Simulation summary

Calculations on TiZn2O4 (space group #95) with r²SCANh yield a cell volume per atom of 11 Å³/atom. In experiments on TiZn2O4 (P4322), the volume is 10.81 Å³/atom (diffraction).